DFT results

formula	space group	case	theory	remark	magnetic moment per atom [μB/atom]	lab value
CrOBr	Pmmn	free-standing 2D crystal, 1 layer	DFT (LDA)	-	1.00	-
Fe<sub>2</sub>Si	P-3m1	(10-10) facet, 13.5 Å film	DFT-PBEsol	-	0.89	-
MnS	I4/mmm	-	DFT (LDA)	-	1.95	-
FeLaGe<sub>3</sub>	I4mm	(100) facet, 4.3 Å film	DFT-PBEsol	-	0.46	-
VTiO<sub>4</sub>	I-4m2	(100) facet, 7.5 Å film	DFT-PBE	-	0.16	-
monoclinic NiNaO<sub>2</sub>	-	-	DFT (LDA)	-	0.25	-
Cu3Au-type MnPt<sub>3</sub>	-	-	DFT (r2SCAN)	-	1.16	saturation moment per atom 1.01 μB (Cu3Au type, 0 K, ordered state)
CrTiO<sub>4</sub>	Cmmm	(010) facet, 13.0 Å film	DFT-PBE	-	0.33	-
NiCoFe<sub>2</sub>	P4/mmm	(110) facet, 3.6 Å film	DFT-PBE	-	2.07	-
TiVP2S6	C2	-	DFT (LDA)	doubtful	0.10	-
SmTe	P63/mmc	(10-10) surface, 7.6 Å film	DFT (LDA)	-	3.00	-
rutile VO<sub>2</sub>	P4<sub>2</sub>/mnm	(100) facet, 11.3 Å film	DFT (r2SCAN)	-	0.33	-
PdCo	R-3m	-	DFT (LDA)	-	1.08	PdCo (Fm-3m): saturation moment per atom 1.16 μB (extrapolated to 0 K and infinite field, magnetic induction)
TaRuPb<sub>2</sub>O<sub>6</sub>	P4/mmm	-	DFT (r2SCAN)	-	0.10	-
VAu4	I4/m	-	DFT-PBE	-	0.40	saturation moment per atom 0.2013 μB (pulsed-field magnetization)
FeNiB2	Amm2	(010) surface, 5.6 Å film	BLYP	-	0.21	-